First-principles data

PBE+D3(BJ) gives W4S3Se5 (space group Cm) (-3% [010] uniaxial strain) a lattice constant a of 25.83 Å, a lattice constant b of 3.133 Å, a lattice constant c of 5.617 Å, a density of 9.164 g/cm³, a mean distance to the nearest neighbour of 2.450 Å and a shortest distance from Se to its first shell of neighbours of 2.512 Å. PBEsol predicts that Fe3Ni2 (space group C2/m) (+2.4% (100) biaxial strain) has a magnetic moment of 1.78 μB per atom. When unstrained Fe0.6Ni0.4 (alloy, Fm-3m) is measured, the saturation moment per atom is 1.78 μB (magnetisation). PBEsol gives GeSi2O6 (space group C2) (-0.75% [001] uniaxial strain) (remark: doubtful) a hole mass (harmonic mean over directions) of 3.349 m_e. PBE predicts that half-Heusler ScAuSn (space group F-43m) (+3% uniaxial strain along [001]) has a density of 8.589 g/cm³, a mean distance to the nearest neighbour of 2.830 Å, a shortest distance from Sn to its first shell of neighbours of 2.830 Å, a longest distance from Sn to its first shell of neighbours of 2.830 Å and a mean transverse strain of -0.988 %. PBEsol gives CaCrCl5 (space group C2/c) a volume of 24.0 Å³ per atom. PBEsol gives PbCaFeBiO6 (space group F-43m) a density of 7.648 g/cm³, a mean distance to the nearest neighbour of 2.096 Å, a lattice constant a of 8.083 Å and a mean distance from the Pb site to its 12 nearest neighbours of 2.862 Å. GFN1-xTB (tight binding) gives SnGeSi5C5 (space group Cm) (+2% biaxial strain in the (001) plane) a density of states within about 0.4 eV of the Fermi level of 0.189 states/eV per atom. PBEsol gives Au (space group Fm-3m) an elastic constant C44 of 35.87 GPa. Experiment gives it a C44 of 42 GPa (fcc). r2SCAN gives BaHfSi3O9 (space group P-6c2) (ε_biax = +1.6% in the (0001) plane, all other strains zero) (remark: doubtful) a hole mass (harmonic mean over directions) of 2.467 m_e. PBEsol gives NiBi (space group P63/mmc) (keeping the NiSb lattice) a mean distance to the nearest neighbour of 2.565 Å and a mean distance from the Bi site to its 6 nearest neighbours of 2.591 Å. PBEsol gives MgZnSe2 (space group Cm) a calculated smallest direct gap of 1.755 eV. PW91 gives a sheet of TaWSe4 (+2% uniaxial strain in its plane, at right angles to a shortest lattice vector) a work function of 5.32 eV.